Calculated properties

compound  symmetry  system  theory  remark  static dielectric constant  experimental value
tetragonal AlAs2Ga2P  I-4m2  -1.2% biaxial strain in the (100) plane  DFT (PBEsol)  doubtful  13.1  -
zinc-blende ZnS  F-43m  +1.6% uniaxial strain along [111]  DFT (PBEsol)  -  9.1  unstrained ZnS (β, F-43m): static permittivity = 8.6 (300 K)
orthorhombic hafnium silicate  Cmmm  -  DFT-LDA  -  20.7  HfSiO4 (amorphous): static permittivity = 11
ScInN2  P4/mmm  -  r2SCAN meta-GGA  -  51.7  -
WZ aluminum arsenide  -  +3.6% biaxial strain in the (10-10) plane, other dimensions held  DFT (PBEsol)  doubtful  12.4  unstrained AlAs (zincblende, F-43m): static permittivity = 10.06
orthorhombic Br4CsKPd  Pmmm  -  DFT (PBE)  -  5.9  -
perovskite potassium zinc fluoride  -  +2% uniaxial strain along [001], other dimensions held  DFT (PBEsol)  -  10.4  unstrained KZnF3 (Pm-3m): static permittivity = 8.85
trigonal MgO3Zn2  P3m1  -  DFT-LDA  -  7.8  -
BaCd2P2  P-3m1  +0.5% biaxial strain in the (11-20) plane  DFT (PBE)  doubtful  24.2  -
rhombohedral perovskite lanthanum aluminate  -  -  DFT (PBEsol)  -  26.7  static permittivity = 24 (rhombohedral perovskite, approximate value)
β-cristobalite-type germanium dioxide  I-42d  -  DFT (PBEsol)  -  5.2  GeO2 (P42/mnm): static permittivity = 14.5 (single crystal, in the basal plane, infrared reflectance)
tetragonal lithium zinc thiophosphate  I-4  at 2 GPa  DFT (PBE)  -  7.7  -
vacancy-ordered double perovskite cesium tellurium chloride  -  at 1 GPa  DFT (PBEsol)  -  7.0  -
matlockite-type BaFI  P4/nmm  -  DFT (PBEsol)  -  9.8  static permittivity = 8.8
monoclinic O8Si3Sn  C2/m  -  DFT (PBEsol)  -  13.3  -
spinel cadmium aluminate  Fd-3m  +1.6% uniaxial strain along [001], other dimensions held  DFT (PBEsol)  -  9.8  -